Computed values

A 2D form of Mo3S3SeTe2 (space group #8) (1L nanosheet) was studied in vdW-DF3-opt1 (remark: doubtful), where its ionization potential equals 5.09 eV.
Rh3Pt7 (space group #12) was studied in DFT (r2SCAN), where its lattice constant a equals 14.06 Å, its lattice constant b equals 3.902 Å, its lattice constant c equals 5.511 Å, its density equals 18.76 g/cm³, its mean distance to the nearest neighbour equals 2.737 Å and its β of the conventional cell equals 101.4 °.
The neutral V(Pt) defect in BaRhPtIn2 (space group #129) (supercell size: 30 atoms, reference: pure elements) was studied in DFT-PBEsol, where its formation energy equals 1.60 eV.
Within r2SCAN+D3(BJ), a sheet of Sb6SSe3Te5 (space group Cm) (1 layer) is found to have a formation energy of -0.12 eV/atom.
Within AM05, a (101)-oriented CaZr4Zn5 surface (space group #123) (6.6 Å thick film) (remark: doubtful: it includes the strain energy of another functional's geometry) is found to have a surface energy of 1.99 J/m2.
ScHfAg4 (space group #123) was studied in DFT-PBEsol, where its calculated band gap equals 0.00 eV.
Within hybrid DFT (HSE06), a (11-20)-oriented CdBiSb surface (space group #156) (8.5 Å thick film) is found to have a density of states within about 0.2 eV of the Fermi level of 0.133 states/eV per atom.
a (10-10)-oriented Ga6SbAs5 surface (space group #157) (18.2 Å thick film) was studied in HSE06@PBE, where its electron affinity equals 3.76 eV.
Ag substituting for Ru in Mo2Ru3Ni3 (space group P-6m2) (1 in 9) was studied in DFT (r2SCAN), where its substitution energy equals 1.55 eV.
Within DFT-PBEsol, YSbS3 (space group P21/m) is found to have an electron effective mass of 0.73 m_e.
Pd8Al7Ga (space group #227) (dopants far apart) was studied in DFT (r2SCAN), where its shortest distance between the two Ga atoms equals 5.290 Å.
Ni6Cu7Al (space group #38) was studied in PET-OMat-S (machine-learned potential), where its bulk modulus equals 167 GPa.
Si substituting for As in Ta4C2SbAs (space group P-6m2) (1 in 4) was studied in hybrid DFT (HSE06), where its density of states within about 0.4 eV of the Fermi level equals 0.301 states/eV per atom.
The neutral V(Rh) defect (next to 1 Co and 6 La) in La6Rh2CoPt (space group #146) (supercell size: 30 atoms, reference: pure elements) was studied in DFT-PBEsol, where its formation energy equals 1.38 eV.
The neutral Zn(As) defect in ZnAs2 (zinc diarsenide) (space group #98) (24-atom host supercell, Zn-rich regime) was studied in DFT (LDA) (remark: doubtful), where its formation energy equals 2.01 eV.
a (010)-oriented PdAu2Sn4 surface (space group #12) (8.3 Å thick film) was studied in vdW-DF3-opt2, where its work function equals 4.60 eV.
Ba2C2Cl (space group #15) was studied in TM, where its volume equals 25.8 Å³/atom.
Within r2SCAN+rVV10, a (010)-oriented wolframite-type gallium tantalate surface (11.2 Å thick film) is found to have an ionization potential of 7.90 eV.
The As(S) defect in BaCoSO (space group #11) (1/8 substitution) was studied in BEEF-vdW (remark: doubtful: it includes the strain energy of another functional's geometry), where its substitution energy equals 2.18 eV.
Au2Ag8Zn (space group #12) was studied in DFT-PBEsol, where its calculated band gap equals 0.00 eV.
Within MACE-MPA-0 (machine-learned potential), the (10-10) surface of Mg2IrAl3 (space group P63/mmc) (9.1 Å film) is found to have a surface energy of 0.97 J/m2.
Within hybrid DFT (HSE06), the neutral V(Pt) defect (4-fold site) in Ca2Pt3PdAl4 (space group #115) (supercell size: 40 atoms, reference: pure elements) (remark: doubtful: it includes the strain energy of another functional's geometry) is found to have a formation energy of 2.44 eV.
a (110)-oriented Hf5Co4Zn surface (space group #123) (4.4 Å thick film) was studied in HISS, where its work function equals 4.13 eV.
GdNiBi (space group F-43m) was studied in DFT-PBEsol, where its lattice constant a equals 6.427 Å. Experimentally, GdNiBi (F-43m) has a = 6.433 Å (polycrystal, powder X-ray diffraction).